First-principles data

r2SCAN+rVV10 predicts that Tl2GeS3 [P-1, triclinic] has a shear elastic modulus of 9 GPa and a modulus of elasticity of 24 GPa.
AMSET without the carriers' screening of phonons (r2SCAN's bands fitted to HSE06's, with spin-orbit coupling) predicts that BaCu2Te2 [Pnma, orthorhombic] has an electron mobility at 600 K (AMSET) of 24 cm² V⁻¹ s⁻¹, a maximum n-type power factor at 600 K (AMSET) of 9.0 μW/(cm K²), an AMSET thermopower at n = 10¹⁹ cm⁻³ and T = 600 K of -353 μV/K, a peak n-type ZT at 600 K with an assumed lattice thermal conductivity of 0.41, an AMSET-calculated n-type mobility at 600 K along the axis with the second-highest mobility of 14 cm² V⁻¹ s⁻¹ and a polar optical phonon scattering rate of electrons in the pure crystal at 600 K of 145.2 per ps.
HSE gives stannite Cu2CdSiTe4 [I-42m, tetragonal] a birefringence at 248 nm from the HSE06 band structure of 0.305 and a real part of the complex refractive index at 248 nm from HSE06 bands of 2.63.
r2SCAN with independent particles and HSE06's gap predicts that Na2HgGeTe4 [I-42m, tetragonal] has a polarization anisotropy of the absorption onset of 0.71 eV, an ε∞ (IPA) of 9.66, a maximum theoretical power conversion efficiency (PCE) of a solar absorber layer 30 nm thick of 4.9 % and a linear absorption coefficient at a wavelength of 589 nm of 15.72 per μm.
phonons alone in r2SCAN, at 300 K predicts that Ti2CdC [P6_3/mmc, hexagonal] has an electron MFP at room temperature (r²SCAN, incl. SOC correction if any) of 9.5 nm and an intrinsic (phonon-limited) resistivity ρe-ph at room temperature (r²SCAN plus SOC correction, if any) of 16.19 μΩ·cm.
r²SCAN predicts that Ta5W3 [P4/mmm, tetragonal] has a shear elastic modulus of 65 GPa and a modulus of elasticity of 179 GPa.
r²SCAN predicts that the (221) surface of Y2Zr3Si4 [P41212] has a surface formation energy of 1.7 J/m^2.
Boltzmann equation in r2SCAN+rVV10 predicts that MgHg2Se3 [Imm2] has a r2SCAN Boltzmann-equation mean phonon linewidth relative to frequency at room temperature of 9.22 %.
strained cells' levels (r2SCAN, without spin-orbit coupling) gives HfSnS3 [Pnma] a valence-band deformation potential of 2.3 eV.
r2SCAN+rVV10 predicts that NbRuSb half-Heusler has a net magnetization of 0.0 μB per atom.
r2SCAN+D4 predicts that β′-arsenic telluride has a bulk elastic modulus of 24 GPa. Experimentally, As2Te3 (C2/m) has a bulk modulus of 24 GPa (powder, high-pressure X-ray diffraction).
phonons alone in PBEsol, at 300 K predicts that AuAl [P2_1/m, monoclinic] has an electronic mean free path ℓ at room temperature of 13.7 nm.
PBEsol, with the gap widened to HSE06's predicts that magnesium germanium phosphide [I-42d, tetragonal] (carriers: holes) has an ε∞ (scissor-corrected to the HSE06 gap) of 8.4 and a static permittivity εs (HSE06-corrected band gap) of 10.8.
r²SCAN predicts that Cu6AlGe [Pmm2, orthorhombic] has a spectral bandwidth of optical hyperbolicity of 0.00 eV, a CIELAB chroma of 15, a CIELAB L* of 75, an a* (CIE 1976 L*a*b*) of 12, a colour coordinate b* of -10 and a smallest eigenvalue of the plasma frequency tensor of 6.61 eV.
r2SCANh predicts that DyOF [R-3m] (remark: 4f levels left out) has a theoretical smallest direct band-gap energy Eg,dir of 6.41 eV and a theoretical band gap in the presence of spin-orbit coupling of 6.38 eV.
r2SCAN+rVV10 predicts that NdThSb2 [I41/amd] (remark: 4f levels left out) has a theoretical band gap Eg of 0.0 eV.
HSE predicts that Cu3Nb2O8 [P-1] has a theoretical smallest direct band-gap energy Eg,dir of 3.39 eV, a ρ of 5.55 g/cc and a formation energy ΔEcp relative to the most competing phases of -1 meV atom⁻¹. In the lab, Cu3Nb2O8 (P-1) shows a band gap of 2.5 eV (film, 145 nm, 295 K, UV-vis absorption edge).
r2SCANh, of the electrons alone, at long wavelengths predicts that GaSiO3 [P-31m, trigonal] has a birefringence Δn of 0.057 and a refractive index (RI) of 1.790.
r2SCAN, with independent particles predicts that Ti7W8 [P4_2/mnm, tetragonal] has an extinction coefficient k of the film at 193 nm of 2.70, a film refractive index at 193 nm of 1.17 and a film thickness required to reach an optical density of 3 at 193 nm of 41 nm.
HSE06, on the structure from r2SCAN+rVV10 predicts that CdAlAsSe [Pmm2] has a HSE06 electronic dielectric constant of 7.30.
r²SCAN predicts that Co3Al3Si4 [Im-3m] has a ΔHf of -0.4 eV atom⁻¹.
r2SCAN, with independent particles gives ZrPd6Zn [P4/mmm, tetragonal] an extinction coefficient k of the film at 248 nm of 2.27 and a film refractive index at 248 nm of 1.46.
r2SCAN+U gives TlScCr2O8 [P-3m1, trigonal] a net magnetization of 0.0 μB per atom.
r²SCAN predicts that Mn3Co4Ge [I4/mmm, tetragonal] has a shear elastic modulus of 78 GPa and a modulus of elasticity of 196 GPa.
r²SCAN gives Na3Nb4O12 [P1, triclinic] a maximum local magnetic moment of 0.64 Bohr magnetons, a net magnetization of 0.00 T and a min(E_non-FM) − EFM of -4 meV per magnetic atom.
r²SCAN predicts that Fe7Co4Ga [P4/mmm, tetragonal] has a ΔHf of -0.2 eV atom⁻¹.
r²SCAN gives Al3BN4 [Pmn2_1, orthorhombic] a ΔHf of -1.4 eV atom⁻¹.
r2SCAN+U gives GdTiTaO6 [P312] a shear elastic modulus of 74 GPa and a modulus of elasticity of 193 GPa.
r²SCAN predicts that a (010)-oriented Sr4V4O11 surface [C2/m, monoclinic] has a surface formation energy of 1.0 J/m^2.
r²SCAN gives a (0001)-oriented Ca3SiN3 surface [R-3, rhombohedral] a surface formation energy of 0.9 J/m^2.
r2SCAN+U gives Li-aegirine (LiFeSi2O6) [C2/c, monoclinic] a net magnetization of 0.0 μB per atom.
r2SCAN+rVV10 predicts that a (631)-oriented Hg8In surface [I4/mmm, tetragonal] has a surface formation energy of 0.5 J/m^2.